First-principles data

formula & space group & case & method & remark & result & expt. \\
\hline
TiCa3O5 & C2/m & - & r2SCAN & - & E_form -3.26 eV/atom & - \\
AlMn6Ti4Ge & P-3m1 & j: 0.92, double counting: fixed, bands: pbesol, kelvin: 600 & PBEsol+DMFT at 600 K with J = 0.92 eV and a fixed double counting, paramagnetic & - & paramagnetic DMFT band gap 0.0 eV; mass renormalisation factor within DMFT 1.83; DMFT-calculated electronic heat capacity coefficient per f.u. 43.4 mJ/(mol K²); largest long-time local moment (z component, paramagnetic DMFT) 0.77 μB; maximum instantaneous local moment along a single axis (DMFT) 2.24 μB & - \\
Mo3NiTe3 & P21/m & - & r2SCAN+rVV10 & - & ρ 7.15 g cm⁻³; ΔE vs. competing phases 217 meV/atom; cohesive energy E_c 4.36 eV/atom; electronic DOS g(E_F) 0.10 per eV per atom & - \\
Bi4Pd5CoSe4 & C2 & - & r2SCAN & the magnetic order is undecided & maximum magnetic moment on an individual atom 1.24 μB; μ_0M 0.00 T; absolute spin polarisation at the Fermi level 0.00 %; FM stabilisation energy against the most favourable competing order -3 meV per magnetic atom & - \\
Zn2TeSe & P-4m2 & - & HSE06 & - & computed minimum direct band gap 1.98 eV & ZnSe0.5Te0.5 (alloy, F-43m): band gap = 2.12 eV \\
CuPdO2 & I41/amd & - & r2SCAN+U & - & maximum magnetic moment on an individual atom 0.63 μB; μ_0M 0.00 T; FM stabilisation energy against the most favourable competing order -25.7 meV per magnetic atom & - \\
Rb3LaF6 & P21/c & (100) surface & r2SCAN & perhaps lowered by a distortion & surface energy 0.29 J m⁻² & - \\
rock-salt ScSb & Fm-3m & - & r2SCAN & - & E_form -1.12 eV/atom & formation enthalpy = -224 kJ/mol (298 K, direct synthesis calorimetry) \\
Al3GaO6 & R-3 & - & r2SCAN & - & computed band gap E_g 5.83 eV & Al3GaO6 (alloy, R-3c): band gap = 7.88 eV (film, XPS energy-loss onset) \\
Sc4Ni2Tl5 & P2/m & - & PBEsol+DMFT at 600 K with a fixed double counting, paramagnetic & - & paramagnetic DMFT band gap 0.0 eV; mass renormalisation factor within DMFT 1.00; DMFT-calculated electronic heat capacity coefficient per f.u. 15.4 mJ/(mol K²); maximum instantaneous local moment along a single axis (DMFT) 1.01 μB; largest long-time local moment (z component, paramagnetic DMFT) 0.00 μB & - \\
TiMnNi2O6 & R3 & - & r2SCAN+U & - & modulus of elasticity in shear 104 GPa; elastic modulus 268 GPa & - \\
InNiCr2 & Cmm2 & - & r2SCAN & - & E_form -0.02 eV/atom & - \\